Compound  Space group  System  measured  Method  Remark  Result
InAlN2  Cm  neutral N vacancy (site 1 of 6), 36-atom cell, from the pure elements  -  GGA-PBEsol  -  formation energy 2.17 eV
rock-salt InP  -  (0 0 1) slab, 11.1 Å film  InP (zincblende, F-43m): work function 4.65 eV  GGA-PBE  -  WF 4.62 eV
hexagonal MoTe$_2$  -  two-dimensional (2D) nanosheet, 2 layers  MoTe2 (P63/mmc): ionisation energy 4.9 eV ((0001) face, photoemission)  rev-vdW-DF2  -  ionisation energy 5.01 eV
1T-PtSe2  P-3m1  sheet, 2 layers  -  vdW-DF-cx  -  ionisation energy 4.92 eV
alpha-GeSe  Pnma  two-dimensional (2D) nanosheet, 4 layers  GeSe (orthorhombic (GeS-type, Pnma)): ionisation energy 5.47 eV (photoemission)  HSE06@PBE  -  ionisation energy 5.01 eV
KRbHfCl$_6$  F-43m  -  -  LDA  -  calculated E$_g$ 3.91 eV
TaNbCN  P3m1  -  -  LDA  -  density of electronic states g(E) within roughly 0.4 eV on either side of the Fermi level 0.501 states/eV per atom
TiSiC$_2$  P3m1  N at the C position (N$_\text{C}$) (site 4 of 6), 1 in 18  -  GGA-PBE  -  total magnetic moment per cell 0.998 μ_B; maximum site-projected spin moment 0.113 μ_B
InGaAsSb  R3m  Be at the Ga position (Be$_\text{Ga}$), 1 in 7  -  r2SCAN+rVV10  doubtful: it includes the strain energy of another functional's geometry  substitutional energy 0.50 eV
Ca$_2$NH  P-3m1  (10-10) slab, 9.0 Å film  -  LDA  -  EA 1.50 eV
Li$_2$Ga$_2$TeSe$_3$  Fmm2  -  -  GGA-PBEsol  -  cell volume per atom 24.4 A^3/atom
defect chalcopyrite CdIn$_2$Se$_4$  -  -  -  r²SCAN  -  direction-averaged hole mass m$_h$ (harmonic mean) 0.343 m_0
TiSnTe2Se2  -  sheet  -  GGA-PBEsol  doubtful: the cell's symmetry or starting geometry may have kept it from a lower structure  WF 5.42 eV
ScGa2Al3N6  C2/m  -  -  GGA-PBE  -  min. internuclear distance 2.018 Å
SnPt$_3$S$_2$Se$_6$  P3m1  neutral missing Pt atom (v$_\text{Pt}$) (site 1 of 3), 36-atom cell  -  r2SCAN+D3(BJ)  -  average outward movement of the atoms coordinating the defect site 0.146 Å; greatest distance moved by any host atom 0.353 Å
Co$_3$NiFe$_4$  Im-3m  Mn at the Ni position (Mn$_\text{Ni}$), 1 in 4  -  GGA-PBE  -  lattice parameter a 5.696 Å; avg. dopant–NN distance (8 neighbors) 2.460 Å; relative variation of the volume per atom 0.065 %